## (11-20) PdPbF6 surface (R-3m, #166), 11.0 Å slab
HSE06 results
remark: doubtful
computed direct band gap: 3.568 eV

## CuCrO2 (C2/m, #12)
optB88-vdW results
largest single-site spin moment (m_max): 2.648 Bohr magnetons
lab value: CuCrO2 (R-3m): ordered moment 2.8 μB (for Cr, give or take 0.2, the largest moment of an elliptical helix, at 5 K, by neutron diffraction, on a single crystal)

## Sc3Zn2Ga (P-3m1, #164)
r2SCAN+SOC results
density of states within about 0.4 eV of the Fermi energy: 0.633 states/eV per atom

## (010) Au6Ag5Sn surface (C2/m, #12), 13.1 Å slab
vdW-DF-C09 results
density of states within about 0.2 eV of the Fermi energy: 0.280 states/eV per atom

## (110) Hf5Fe4Pd surface (P4/mmm, #123), 8.7 Å slab
HSE06 results
remark: doubtful: it includes the strain energy of another functional's geometry
γ_surf: 2.5 J/m2

## L10 VIr (P4/mmm), (101) surface, 17.4 Å film
r²SCAN results
density of states within about 0.2 eV of the Fermi energy: 0.663 states/eV per atom

## (101) CaCoSb2 surface (P4/nmm, #129), 7.8 Å slab
r²SCAN results
γ_surf: 0.6 J/m2

## (100) Ag8Al surface (I4/mmm, #139), 4.3 Å slab
r²SCAN results
remark: doubtful
density of states within about 0.2 eV of the Fermi energy: 0.220 states/eV per atom

## BeZn2Te3, (100) film, about 8 Å thick ({110} on the underlying cubic axes), with Se for the outermost Te
LDA results
ionization energy: 5.6 eV

## Sc2FeCo3 (P63/mmc, #194)
r²SCAN results
magnetic moment: 0.9 μB per atom

## LuScV3O8 (Cm)
r²SCAN results
magnetic moment: 0.4 μB per atom

## (100) Hg2ZnSTe2 surface (I-4m2, #119), 4.3 Å slab
r²SCAN results
γ_surf: 0.2 J/m2